At the PET-OMat-S (machine-learned potential) level, L12 Pt3Cr (+0.75% (110) biaxial strain) shows an energy relative to the unstrained cell of 1.876 meV/atom and a mean in-plane stress, positive in tension of 2.670 GPa. At the r2SCAN+SOC level, MgLaSn [P63/mmc] shows a density of states within about 0.2 eV of the Fermi level of 0.592 states/eV per atom. At the DFT (LDA) level, PtRu2W [#123] shows a density of states within about 0.2 eV of the Fermi level of 0.504 states/eV per atom and a mean Fermi velocity of 5.307 10⁵ m/s. At the AM05 level, Ni3Nb [#221] shows a volume of 12.1 Å³ per atom. Measurements on Ni3Nb (Pmmn) find a volume of 12.44 Å³/atom (diffraction). According to PET-OMAD-S (machine-learned potential), Al2B3P4Sb [#160] has an elastic constant C44 of 52.82 GPa, a Poisson's ratio (Hill average) of 0.257, a Vickers hardness (empirical estimate) of 9.309 GPa, a longitudinal speed of sound in a polycrystal of 7.445 km/s, a transverse speed of sound in a polycrystal of 4.255 km/s and an elastic Debye temperature of 556.4 K. According to DFT (LDA), CuMgSi [#129] has an energy of formation of -0.19 eV per atom. At the PET-OMat-S (machine-learned potential) level, Al2In2PSb3 [#160] shows a lowest optical phonon at the zone centre (negative if imaginary) of 28.27 cm⁻¹. According to WC, AlTi3C [#221] (under uniaxial strain of +2.25% in the [110] direction) has a density of states within about 0.2 eV of the Fermi level of 0.633 states/eV per atom. According to DFT (LDA), BiTaK2O6 [#225] has an energy of formation of -2.22 eV per atom. At the TM level, AlSc2N3 [#139] (+2% (001) biaxial strain) shows an energy relative to the unstrained cell of 9.834 meV/atom and a mean in-plane stress, positive in tension of 7.547 GPa. At the DFT (LDA) level, Sc6Cr2InS3 [C2/m] (remark: not the ground state) shows a computed band gap of 0.00 eV. At the GW (G₀W₀@r2SCAN) level, CaHOI [#186] (at 1.5 GPa) shows a computed band gap of 5.62 eV. At the DFT (r2SCAN) level, PtLaAsO [#129] shows an energy of formation of -2.04 eV per atom. According to DFT (PBEsol), Nb3TiC2P2 [#156] has a lowest optical phonon at the zone centre (negative if imaginary) of 134.4 cm⁻¹. At the DFT (PBEsol) level, MoCr3Nb2 [#166] (+0.5% (0001) biaxial strain) shows a lowest optical phonon at the zone centre (negative if imaginary) of 158.5 cm⁻¹. According to hybrid DFT (HSE06), Cd3MgSe4 [#160] has a computed smallest direct gap of 1.820 eV.